Calculated properties

Bi2Th3O7Se2 (P4/nmm) / r2SCAN+rVV10 / heat of formation: -2.99 eV/atom
orthorhombic CsCoFeSe3 (Ama2, No. 40) / r2SCAN linear response / energy width of the spin-wave dispersion from a linear-response (LR) calculation: 223 meV / Curie-Weiss temperature from linear response: -1061 K / magnon velocity from linear response: 59.5 km s⁻¹
cubic In2TiBr6 (Fm-3m, No. 225) / PBE / magnetic moment per atom: 0.00 μB per atom
tetragonal BaZnF4 (I4_1/a, No. 88) / HSE06 / theoretical lowest direct bandgap: 7.61 eV
rhombohedral Ba3(BO3)2 (R-3c, No. 167) / r2SCAN / theoretical energy band gap: 4.93 eV
C3H3O2Br (Cmc21) / r2SCAN+D4 / magnetic moment per atom: 0.00 μB per atom
CdMnCr4Se8 (F-43m) / r2SCAN / heat of formation: -0.87 eV/atom
stannite CuZn2GaSe4 (I-42m, No. 121) / r2SCAN / mean atomic volume: 22.3 Å3/atom
monoclinic MnNi3PtCu (C2, No. 5) / r2SCAN / ρ: 11.17 g/cm3 / formation energy with respect to competing phases: 96 meV/atom / E_coh per atom: 4.62 eV/atom / D(EF): 0.69 per eV per atom
CrO(AsO4) (Cc), element: Li / r2SCAN+U / mean potential for lithium intercalation: 3.44 V / theoretical specific capacity for lithium insertion: 125 mAh/g
hexagonal TaB2, compare: elements / PBE / V_atom (PBE): 9.22 Å3/atom / ΔEf (PBE): -0.653 eV/atom; vs expt.: volume = 8.81 Å³/atom (diffraction), formation enthalpy = -50.2 kcal/mol
cubic Dy3HgC (Pm-3m, No. 221) / PBE (remark: 4f moments left out) / maximum atomic magnetic moment μ_max: 0.10 μ_B / magnetization: 0.06 T / unsigned degree of spin polarisation at EF: 29 % / energy of the lowest non-ferromagnetic order relative to the ferromagnetic state: 6 meV per magnetic atom
Li2Ni5O7 (C2/m) / r2SCAN / maximum atomic magnetic moment μ_max: 1.57 μ_B / magnetization: 0.00 T / unsigned degree of spin polarisation at EF: 0.0 % / energy of the lowest non-ferromagnetic order relative to the ferromagnetic state: -33 meV per magnetic atom
orthorhombic Gd2Pt (Pnma, No. 62) / r2SCAN / ρ: 10.97 g/cm3 / formation energy with respect to competing phases: 10 meV/atom / E_coh per atom: 5.49 eV/atom / D(EF): 0.85 per eV per atom
Rh2Be3 (I4/mmm) / the RPA on formation and cohesion (on PBEsol's orbitals) / formation energy from exact exchange plus RPA correlation (EXX+RPA): -0.58 eV/atom / E_coh (RPA): 4.66 eV/atom
Na2CaH4 (Cmmm) / G0W0 from r2SCAN, before the exciton / theoretical G0W0 band gap without excitonic effects: 3.80 eV
LiZn(CO3)(OH) (Pmn21) / HSE06 / mean atomic volume: 10.6 Å3/atom
NaBe4As3 (Cmcm) / PBE / ρ: 3.77 g/cm3 / formation energy with respect to competing phases: -7 meV/atom / E_coh per atom: 3.33 eV/atom
Nb4RhP (P4/mcc) / r2SCAN / ρ: 8.53 g/cm3 / E_coh per atom: 6.27 eV/atom / D(EF): 1.117 per eV per atom
rhombohedral TlBe2(BO3)F2 (R32, No. 155) / r2SCAN+rVV10 / mean atomic volume: 12.1 Å3/atom; vs expt.: volume = 12.60 Å³/atom (293 K, diffraction)
tetragonal Na3CuC4 (I-4m2, No. 119) / r2SCAN / heat of formation: 0.24 eV/atom
tetragonal ordered Rb0.8Li0.2Cl (P4/m, No. 83) / HSE06 / theoretical energy band gap: 6.23 eV
hexagonal GdRu3B2 (P6/mmm, No. 191) / PBE / ρ: 10.02 g/cm3 / formation energy with respect to competing phases: -4 meV/atom / E_coh per atom: 6.52 eV/atom / D(EF): 0.62 per eV per atom
cubic Rb2SiCl6 (Fm-3m, No. 225) / HSE06 / theoretical energy band gap: 4.42 eV